Simulation summary

When Hf5Ga2C3 in R-3m is calculated with r²SCAN, the calculated energy band gap is 0.0 eV.

We ran HSE on Na2PdH4 in I4/mmm and found that its calculated energy band gap is 3.5 eV.

When BaSb2O6 in P-31m is calculated with HSE, the calculated energy band gap is 4.8 eV.

When Zn4MnSe5 in Cm is calculated with HSE, the calculated energy band gap is 2.5 eV.

We ran HSE on AlSiCN in Pmn21 and found that its calculated energy band gap is 4.0 eV.

When EuHfF7 in P21/m is calculated with HSE, the calculated energy band gap is 5.1 eV.

When InGeO3 in P-31m is calculated with HSE, the calculated energy band gap is 2.7 eV.

When K3AlSb2 in Ibam is calculated with HSE, the calculated energy band gap is 1.5 eV.

We ran HSE on ordered CaTe0.8S0.2 in Immm and found that its calculated energy band gap is 2.3 eV.

We ran r2SCAN+rVV10 on Na2GaH5 in I41/amd and found that its calculated energy band gap is 4.2 eV.

When CsCl-type CaHg in Pm-3m is calculated with revTPSS, the calculated energy band gap is 0.0 eV. Experiment gives it a band gap of 0 eV (B2 (CsCl type), a metal, no gap).

We ran r2SCAN+U on FeScW2O8 in P-1 and found that its calculated energy band gap is 1.8 eV.

When La4Mo2O11 in P42/n is calculated with HSE, the calculated energy band gap is 2.3 eV.

We ran HSE on MgFe(CO3)2 in R-3 and found that its calculated energy band gap is 3.7 eV.

When Sr3Zr2O7 in Ccce is calculated with G0W0 with spin-orbit coupling, the calculated energy band gap is 6.1 eV.

We ran r2SCANh on NaAlTiO4 in Pmc21 and found that its calculated energy band gap is 3.6 eV.

We ran HSE on AlOF in Pnma and found that its calculated energy band gap is 7.5 eV.

We ran HSE on Y(CO3)2 in I-42d and found that its calculated energy band gap is 0.0 eV.

We ran r2SCAN+rVV10 on LiClO4·3H2O in P63mc and found that its calculated energy band gap is 6.3 eV.

We ran an optimally tuned hybrid with spin-orbit coupling on HgBeTe2 in I-42d and found that its calculated energy band gap is 1.8 eV.

When MgMo2O4 in Fd-3m is calculated with HSE, the calculated energy band gap is 2.6 eV.

When wadeite (K2ZrSi3O9) is calculated with HSE, the calculated energy band gap is 6.8 eV.

We ran r2SCAN+rVV10 on Li5Hf3Se8 in P4332 and found that its calculated energy band gap is 0.0 eV.

We ran r²SCAN on Sm3GaO6 in Cmc21 (remark: 4f levels left out) and found that its calculated energy band gap is 4.3 eV.

When BaSbO3 in Fm-3m is calculated with GW (G0W0 from r2SCAN), the calculated energy band gap is 1.7 eV. When it is measured, the smallest direct gap is 2.54 eV (breathing-distorted cubic perovskite, powder, 300 K, diffuse reflectance spectroscopy).

When TiNiCu in I4mm is calculated with r²SCAN, the calculated energy band gap is 0.0 eV.

We ran HSE on Ho3ScO6 in R-3 (remark: 4f levels left out) and found that its calculated energy band gap is 6.1 eV.

When ScInS2 in P63/mmc is calculated with r2SCANh, the calculated energy band gap is 1.1 eV.

We ran vdW-DF3-opt2 on PdSeS in P212121 and found that its calculated energy band gap is 0.0 eV. In the lab, PdSeS (alloy, Pbca) shows a band gap of 0.65 eV.

When KAuF4 in I4/mcm is calculated with HSE, the calculated energy band gap is 4.6 eV.

When ordered GaSb0.875P0.125 in F-43m is calculated with HSE (remark: without spin-orbit coupling), the calculated energy band gap is 0.3 eV.

We ran HSE on RbInTe2 in I4/mcm and found that its calculated energy band gap is 1.9 eV.